Calculated properties

Fe₇NiB₄ (Amm2, orthorhombic), P = 2.5 GPa | MACE-MPA-0 (machine-learned potential) | volume: 8.9 Å³ per atom
CsSb₄F₁₃ (I4̄, tetragonal) | DFT-r2SCAN | volume: 17.4 Å³ per atom [experiment: CsSb4F13 (I4/m): volume 17.51 Å³/atom (diffraction)]
Mg₂Ti₃O₈ (P6₃mc, hexagonal), -1.5% axial strain in the [0001] direction | SevenNet-l3i5 (machine-learned potential) | volume: 11.1 Å³ per atom
CuGa₅Se₈ (P4̄2m, tetragonal), -2.4% axial strain in the [110] direction | DFT-PBEsol | volume: 23.1 Å³ per atom
ordered Ga₀.₅Al₀.₅N (P3m1, trigonal), +2% biaxial strain parallel to (0001) | DFT-PBE | volume: 11.5 Å³ per atom
CdSnSb₂ (P3m1, trigonal) | SevenNet-0 (machine-learned potential) | volume: 36.7 Å³ per atom
Ca₂SrTi₃O₉ (Amm2, orthorhombic), -4.5% axial strain in the [100] direction | rigid-ion Morse (force field) (remark: doubtful) | volume: 11.4 Å³ per atom
Sc₃BN₄ (Amm2, orthorhombic) | PET-OMAD-S (machine-learned potential) | volume: 10.9 Å³ per atom